DFT results

With PBEsol, we obtain for orthorhombic In3GaSb3As [Amm2, #38] a mean atomic volume of 31.5 Å³/atom.

Calculations on monoclinic InAlN2 (indium aluminum nitride) [Cm, #8] (ordered Cm structure with 58% unlike-atom pairs) with PET-OMat-S (machine-learned potential) yield a mean atomic volume of 13.1 Å³/atom.

With PBEsol, we obtain for tetragonal HfZrSi2O8 [P-4m2, #115] a mean atomic volume of 11.3 Å³/atom.

Calculations on rhombohedral Ga3Al2P5 (gallium aluminum phosphide) [R3m, #160] with LDA yield a mean atomic volume of 19.8 Å³/atom.

Calculations on tetragonal CdZn2P2 (cadmium zinc phosphide) [P-42m, #111] (at a pressure of 10 GPa) with WC yield a mean atomic volume of 17.6 Å³/atom.

Calculations on Pt2AuAg [Pmm2] with SevenNet-0 (machine-learned potential) yield a mean atomic volume of 16.7 Å³/atom.

With PBEsol, we obtain for La2TiFeO6 [P4/mmm] a mean atomic volume of 11.4 Å³/atom.

With PBEsol, we obtain for AgAu [R-3m] a mean atomic volume of 16.8 Å³/atom.

Calculations on antiperovskite Cr3GaN [Pm-3m] (+3% uniaxial strain along [111]) with LDA yield a mean atomic volume of 10.6 Å³/atom.

Calculations on La2ScIn9 [P-3m1] (+2% biaxial strain in the (0001) plane) with PBEsol yield a mean atomic volume of 25.4 Å³/atom.

Calculations on GeSiO4 [C2221] (+1% uniaxial strain along [001]) with PET-OMat-S (machine-learned potential) yield a mean atomic volume of 15.5 Å³/atom.

With GFN1-xTB (tight binding), we obtain for SiSn [Pm-3m] a mean atomic volume of 17.2 Å³/atom.

With PBE, we obtain for Hf8O13 [R-3] a mean atomic volume of 14.1 Å³/atom.

With r2SCAN, we obtain for WMoN2 [P3m1] (+2% biaxial strain in the (0001) plane) a mean atomic volume of 10.4 Å³/atom.

Calculations on δ-TaN [Fm-3m] with PET-OMat-S (machine-learned potential) yield a mean atomic volume of 10.8 Å³/atom. In experiments on TaN (P6/mmm), the volume is 11.28 Å³/atom (diffraction).

Calculations on cubic Li3SrScTe4 (lithium strontium scandium telluride) [P-43m, #215] with r2SCAN yield a mean atomic volume of 34.3 Å³/atom.